First-principles data

According to r²SCAN+rVV10, C$_6$H$_6$NO$_6$P (space group No. 4) has a volume per atom of 9.7 Å^3/atom. Measurements on it find a volume of 10.17 Å³/atom (100 K, diffraction).
According to DFT (r2SCAN), TiNb14In (space group P4/mmm) has a volume per atom of 18.2 Å^3/atom.
According to DFT (r2SCAN), Zr$_4$CoSi (space group No. 97) has a volume per atom of 19.0 Å^3/atom.
At the r²SCAN+rVV10 level, C$_7$H$_7$MnN$_7$O (space group No. 9) shows a volume per atom of 10.5 Å^3/atom. When it is measured, the volume is 11.00 Å³/atom (100 K, diffraction).
At the r²SCAN+rVV10 level, NaNiPaTe3 (space group P21/m) shows a volume per atom of 28.6 Å^3/atom.
According to DFT (r2SCAN), YMg$_2$Pd$_4$Zn (space group No. 166) has a volume per atom of 16.9 Å^3/atom.
At the DFT (r2SCAN) level, Ca$_3$GaP$_3$ (space group No. 62) shows a volume per atom of 22.7 Å^3/atom.
According to DFT (r2SCAN), NiAuSe$_4$ (space group No. 10) has a volume per atom of 21.6 Å^3/atom.
At the r²SCAN+U level, NaCeMgCl$_6$ (space group No. 163) shows a volume per atom of 27.0 Å^3/atom.
At the DFT (r2SCAN) level, Ti$_3$Zn (space group No. 221) shows a volume per atom of 16.1 Å^3/atom.
According to DFT (r2SCAN), Sc$_5$Mg$_2$Pd$_2$Ag (space group No. 127) has a volume per atom of 21.6 Å^3/atom.
At the r²SCAN+rVV10 level, TaS$_2$I$_2$ (space group No. 2) shows a volume per atom of 28.7 Å^3/atom.
At the DFT (r2SCAN) level, ordered Sr$_{0.5}$Ca$_{1.5}$Pb (space group No. 26) shows a volume per atom of 34.3 Å^3/atom.
According to DFT (r2SCAN), Hf2W3Si4 (space group P21/c) has a volume per atom of 15.4 Å^3/atom.
According to DFT (r2SCAN), Ti$_{12}$SnBi$_3$ (space group No. 47) has a volume per atom of 18.6 Å^3/atom.
According to DFT (r2SCAN), CaCd2 (space group Imma) has a volume per atom of 26.1 Å^3/atom.
At the r²SCAN+rVV10 level, CmHAt$_2$ (space group No. 194) shows a volume per atom of 29.3 Å^3/atom.
At the DFT (r2SCAN) level, La$_2$Mg$_3$Co$_2$ (space group No. 12) shows a volume per atom of 23.5 Å^3/atom.
At the DFT (r2SCAN) level, Ir$_2$CrAl (space group No. 139) shows a volume per atom of 13.6 Å^3/atom.
At the DFT (r2SCAN) level, Ta$_2$Mn$_3$Sn (space group No. 194) shows a volume per atom of 15.8 Å^3/atom.
According to DFT (r2SCAN), Y2Zn3Ge (space group Pmm2) has a volume per atom of 20.3 Å^3/atom.
According to r²SCAN+U+rVV10, CsHg$_2$MnCl$_8$ (space group No. 2) has a volume per atom of 28.1 Å^3/atom.
At the DFT (r2SCAN) level, La$_6$MgCo$_2$ (space group No. 12) shows a volume per atom of 29.0 Å^3/atom.
According to r²SCAN+rVV10, BaCeAgTe$_2$Se (space group No. 63) has a volume per atom of 31.5 Å^3/atom.